First-principles data

At the PBEsol level, BiSO3F [P21/m] shows a lattice constant a of 4.554 Å, a lattice constant b of 7.099 Å, a lattice constant c of 6.503 Å, a density of 4.892 g/cm³, a mean distance to the nearest neighbour of 1.768 Å and a β of the conventional cell of 95.85 °.
According to r2SCAN, Ag<sub>Au</sub> in BaAuCu intermetallic [#187] (site fraction 1/8) has a lattice constant a of 4.543 Å, a lattice constant c of 4.469 Å, a mean distance from the doped site to its 3 nearest neighbours of 2.640 Å and a change in volume per atom of 0.339 %.
At the r2SCAN level, Zr6InC [R-3] shows a lattice constant a of 8.643 Å, a lattice constant c of 7.813 Å, a density of 6.645 g/cm³, a mean distance to the nearest neighbour of 2.380 Å and a shortest distance between two atoms of 2.265 Å.
At the r2SCAN level, Pb<sub>Ag</sub> in Y<sub>3</sub>Ag<sub>2</sub>Al intermetallic [#123] (site fraction 1/8) shows a lattice constant a of 3.626 Å, a lattice constant c of 11.01 Å, a mean distance from the doped site to its 8 nearest neighbours of 3.220 Å and a change in volume per atom of 1.625 %.
At the r2SCAN level, the iron hafnium silicide Fe<sub>2</sub>Hf<sub>3</sub>Si<sub>4</sub> [#12] shows a lattice constant a of 9.733 Å, a lattice constant b of 3.902 Å, a lattice constant c of 7.446 Å, a density of 9.415 g/cm³, a mean distance to the nearest neighbour of 2.395 Å and a β of the conventional cell of 108.7 °.
According to PBEsol, Pb<sub>5</sub>Se<sub>6</sub>Sn<sub>2</sub>Te [#1] has a lattice constant a of 4.318 Å, a lattice constant b of 7.487 Å and a lattice constant c of 12.94 Å.
At the r2SCAN level, vanadium on the Mo site (11-fold site) in Mo<sub>3</sub>Al<sub>8</sub> intermetallic [#12] (site fraction 1/9) shows a lattice constant a of 9.163 Å, a lattice constant b of 3.649 Å, a lattice constant c of 9.971 Å, a mean distance from the doped site to its 11 nearest neighbours of 2.729 Å and a change in volume per atom of -0.339 %.
According to PBEsol, pyrochlore Gd<sub>2</sub>O<sub>7</sub>Sn<sub>2</sub> has a lattice constant a of 10.45 Å. Measurements on it find a = 10.46 Å (pyrochlore).
According to r2SCAN, S substituting for O in Cs2MoOCl5 [I4mm] (1 in 4) has a lattice constant a of 7.299 Å, a lattice constant c of 10.28 Å, a mean distance from the doped site to its nearest neighbour of 2.129 Å and a change in volume per atom of 0.489 %.
At the r2SCAN level, Pb<sub>Ti</sub> (site 1 of 7) in C<sub>6</sub>N<sub>2</sub>Ti<sub>7</sub>W [#6] (site fraction 1/14) shows a lattice constant a of 5.323 Å, a lattice constant b of 3.068 Å, a lattice constant c of 10.24 Å, a mean distance from the doped site to its 6 nearest neighbours of 2.298 Å and a change in volume per atom of 3.188 %.
At the r2SCAN level, Mg substituting for In (site 1 of 2) in Sc12In3Sn [P4/mmm] (1 in 6) shows a lattice constant a of 4.531 Å, a lattice constant c of 18.09 Å, a mean distance from the doped site to its 12 nearest neighbours of 3.217 Å and a change in volume per atom of 0.473 %.
According to PBEsol, karelianite (O<sub>3</sub>V<sub>2</sub>) has a lattice constant a of 4.775 Å and a lattice constant c of 14.23 Å. When it is measured, a = 4.952, c = 14.002 Å (diffraction at ambient pressure).
According to r2SCAN, CS<sub>3</sub>Sc<sub>4</sub> [#65] has a lattice constant a of 7.301 Å, a lattice constant b of 10.22 Å, a lattice constant c of 3.561 Å, a density of 3.600 g/cm³, a mean distance to the nearest neighbour of 2.446 Å and a mean distance from Sc to its 6 nearest neighbours of 2.559 Å.
At the r2SCAN level, Mo<sub>3</sub>Cu<sub>4</sub>Al<sub>4</sub> intermetallic [#8] shows a lattice constant a of 9.073 Å, a lattice constant b of 3.628 Å and a lattice constant c of 9.691 Å.
According to r2SCAN, Pb<sub>Ag</sub> (site 1 of 2) in Ag<sub>2</sub>AsCuS<sub>4</sub> [#82] (site fraction 1/8) has a lattice constant a of 5.756 Å, a lattice constant c of 10.48 Å, a mean distance from the doped site to its 4 nearest neighbours of 2.812 Å and a change in volume per atom of 3.474 %.
According to r2SCAN, Au substituting for Mg (next to 2 Ga, 8 Mg and 2 Zn) in Mg6ZnGa [Fmmm] (1 in 24) has a lattice constant a of 6.327 Å, a lattice constant c of 12.30 Å, a mean distance from the doped site to its 12 nearest neighbours of 2.995 Å and a change in volume per atom of -1.436 %.
At the r2SCAN level, Ba<sub>Cs</sub> in cesium magnesium tin telluride Cs<sub>2</sub>MgSnTe<sub>4</sub> [#121] (site fraction 1/8) shows a lattice constant a of 9.119 Å, a lattice constant c of 7.543 Å, a mean distance from the doped site to its 10 nearest neighbours of 3.798 Å and a change in volume per atom of -2.817 %.
According to HSE06, N<sub>2</sub>S<sub>2</sub>SeY<sub>4</sub> [#12] has a lattice constant a of 12.97 Å, a lattice constant b of 3.843 Å, a lattice constant c of 10.01 Å, a density of 4.470 g/cm³, a mean distance to the nearest neighbour of 2.367 Å and a β of the conventional cell of 128.3 °.
According to r2SCAN, RuPdP [F-43m] has a lattice constant a of 5.561 Å, a density of 9.208 g/cm³, a mean distance to the nearest neighbour of 2.408 Å and a shortest distance between two atoms of 2.408 Å.
According to r2SCAN, Ca<sub>Na</sub> (site 1 of 3) in sodium zirconium selenide Na<sub>2</sub>ZrSe<sub>3</sub> [#12] (site fraction 1/12) has a lattice constant a of 6.961 Å, a lattice constant b of 11.99 Å, a lattice constant c of 7.210 Å, a mean distance from the doped site to its 6 nearest neighbours of 2.950 Å and a change in volume per atom of -0.735 %.
At the r2SCAN level, CaMgAg<sub>5</sub> intermetallic [#119] shows a lattice constant a of 7.163 Å, a lattice constant c of 5.398 Å, a density of 7.238 g/cm³, a mean distance to the nearest neighbour of 2.810 Å and a shortest distance between two atoms of 2.699 Å.
At the r2SCAN level, CdGeO<sub>4</sub>Zn [#8] shows a lattice constant a of 17.03 Å, a lattice constant b of 3.204 Å and a lattice constant c of 6.077 Å.
At the r2SCAN level, As<sub>P</sub> in tantalum rhodium phosphide TaRhP [#62] (site fraction 1/8) shows a lattice constant a of 6.340 Å, a lattice constant b of 3.734 Å, a lattice constant c of 7.216 Å, a mean distance from the doped site to its 9 nearest neighbours of 2.622 Å and a change in volume per atom of 1.229 %.
According to r2SCAN, As<sub>Ge</sub> (next to 1 Ge, 3 Hf and 5 Mo) in hafnium molybdenum germanide Hf<sub>2</sub>Mo<sub>3</sub>Ge<sub>4</sub> [#14] (site fraction 1/16) has a lattice constant a of 6.841 Å, a lattice constant b of 6.842 Å, a lattice constant c of 6.714 Å, a mean distance from the doped site to its 9 nearest neighbours of 2.687 Å and a change in volume per atom of 0.125 %.